With DFT (PBEsol), we obtain for Al3CoIr2 in P4/mmm a compression modulus of 228 GPa.
Calculations on In2AlGaS4 in I-42m with SevenNet-l3i5 (machine-learned potential) yield a volume per atom of 23.9 Å³ per atom.
Calculations on MoP in P-6m2 with PET-OMat-S (machine-learned potential) yield a volume per atom of 14.5 Å³ per atom. When MoP (P-6m2) is measured, the volume is 14.35 Å³/atom (diffraction).
With r2SCAN meta-GGA, we obtain for La2O5Te2Zr2 in I4/mmm (at p = 3 GPa) a volume per atom of 19.9 Å³ per atom.
With MACE-MPA-0+D3(BJ) (machine-learned potential), we obtain for ordered YBr2I0.5Cl0.5 in Cm (remark: without LO-TO splitting) a highest Γ-point phonon frequency of 245 cm^-1.
Calculations on gold difluoride in Cmce (-2% strain applied along the [001] axis) with rVV10 yield an electronic density of states near the Fermi level (within about 0.2 eV) of 0.535 states/eV per atom, a strain energy of 0.429 meV/atom and a σ_uniaxial (tensile > 0) of -0.410 GPa.
With DFT (PBEsol), we obtain for Pt2CuAl2 in P3m1 a theoretical bandgap of 0.00 eV.
Calculations on Pb2TeI2 in R-3m with GLLB-SC yield an electron band mass of 0.27 m0.
Calculations on N2W3 in R-3m with HSE06 hybrid DFT yield a volume per atom of 11.2 Å³ per atom.
With DFT (PBEsol), we obtain for LaZnAl3 in I-4m2 (on the lattice of LaZnGa3) a ρλ product along [001] of 31.34 10⁻¹⁶ Ω m².
With r2SCAN meta-GGA, we obtain for Ba5Se2SrTe4 in C2/m a harmonic mean of the directional hole effective masses of 0.457 m0, a highest Γ-point phonon frequency of the simulation cell of 128.1 cm^-1 and a mixing enthalpy with respect to Immm Sr3SeTe2 and Immm Ba3SeTe2 of 7.608 meV/atom.
With r2SCAN meta-GGA, we obtain for W2Mo in Cmcm an electronic density of states near the Fermi level (within about 0.2 eV) of 0.453 states/eV per atom.
With vdW-DF2, we obtain for ThCr2Si2-type Co2LaP2 (at p = 6 GPa) an electronic density of states near the Fermi level (within about 0.2 eV) of 0.776 states/eV per atom, a spin polarization ratio near the Fermi energy of 33.79 % and a maximum spin magnetic moment on a single atom of 0.420 Bohr magnetons. As measured, Co2LaP2 (tetragonal ThCr2Si2-type, I4/mmm) at ambient pressure has an ordered moment of 0.44 μB (for Co, neutron powder diffraction).
With HSEsol, we obtain for VCo3Zn2 in P4/mmm a theoretical bandgap of 0.00 eV.
Calculations on AgH6Rb2Rh in P-3m1 with r²SCAN+D3(BJ)-ATM yield a theoretical bandgap of 2.67 eV.
With SCAN+rVV10, we obtain for Cd6Se5Te in Cm a harmonic mean of the directional hole effective masses of 0.236 m0.
With HSE06 hybrid DFT, we obtain for BaIn2Pt2 in I4/mmm (at p = 3 GPa) a theoretical bandgap of 0.00 eV.
With r2SCAN meta-GGA, we obtain for Cd2Sn2AsSb3 in C2 (+1.5% uniaxial strain along [100]) a maximum first-shell Sn–neighbour separation r_max of 2.842 Å and a strain averaged over the two transverse directions of -0.493 %.
With r2SCAN meta-GGA, we obtain for CaCd2Te5Zn2 in R3m a formation energy from the elements of -0.73 eV atom⁻¹.
Calculations on PbSe2Sr in C2/m (at the lattice parameters of SrSnSe2) with DFT (PBEsol) (remark: doubtful) yield a one-third of the trace of the high-frequency dielectric tensor of 13.49 and a mean long-wavelength refractive index of 3.673.
Calculations on lithium peroxide in P4_2/mnm (+0.8% strain applied along the [100] axis) with PET-OMat-S (machine-learned potential) yield a minimum optical phonon frequency ω_min at the Γ point (imaginary modes negative) of 159.5 cm^-1.
Calculations on NbRhZn in I4mm with DFT (PBEsol) yield a volume per atom of 14.8 Å³ per atom.
Calculations on Cd2Zn3S2Te3 in R3m (+2.4% biaxial strain in the (0001) plane) with Stillinger-Weber (force field) yield a strain energy of 10.34 meV/atom and a mean in-plane normal stress in the tension-positive convention of 2.446 GPa.
Calculations on CaO2Zn in Cmcm with r²SCAN+rVV10 yield a volume per atom of 12.2 Å³ per atom.
Calculations on Ti2Ru3Sn in P-3m1 with DFT (PBEsol) (remark: doubtful: the gap is so narrow that the bands may be inverted) yield an electron band mass of 0.77 m0.
With HSE06 hybrid DFT, we obtain for AlIn2Mg in I-4m2 (+3% biaxial strain in (001), no Poisson relaxation) a theoretical bandgap of 0.00 eV.
With HSE06 hybrid DFT, we obtain for Al4Li3SiSr2 in P-4m2 (remark: doubtful: it includes the strain energy of another functional's geometry) a formation energy from the elements of -0.14 eV atom⁻¹.
Calculations on AgAl4Cu3Mg4 in P2/m with DFT (PBEsol) yield an electronic density of states near the Fermi level (within about 0.4 eV) of 0.269 states/eV per atom, a Hill shear modulus of 51.97 GPa, a modulus of elasticity (Hill average) of 129.9 GPa, a highest Γ-point phonon frequency of the simulation cell of 425.8 cm^-1, a mixing enthalpy with respect to Imma MgCuAl and Imma MgAgAl of 4.554 meV/atom and a VRH Poisson's ratio of 0.250.
Calculations on GeLi2 in Cmcm with r2SCAN meta-GGA yield a volume per atom of 15.3 Å³ per atom.
Calculations on ordered Hf0.5Zr0.5O2 in P-4m2 (at p = 5 GPa) with PET-MAD-S 1.6 (machine-learned potential) yield an average lattice thermal conductivity at 300 K of 5.109 W m⁻¹ K⁻¹, a basal-plane (⊥ c) lattice thermal conductivity at T = 300 K of 5.469 W m⁻¹ K⁻¹, a c-axis lattice thermal conductivity at 300 K of 4.389 W m⁻¹ K⁻¹ and a mean phonon thermal conductivity κph at 300 K, excluding phonon-isotope scattering of 5.118 W m⁻¹ K⁻¹.
With DFT (PBEsol), we obtain for PbCaF4 in I41/amd a minimum optical phonon frequency ω_min at the Γ point (imaginary modes negative) of 81.72 cm^-1, a one-third of the trace of the high-frequency dielectric tensor of 2.906, a mean long-wavelength refractive index of 1.705 and a Δn (ne − no) of 0.004.
Calculations on CdMgTe6Zn4 in Pmm2 with r2SCAN meta-GGA yield a formation energy from the elements of -0.63 eV atom⁻¹.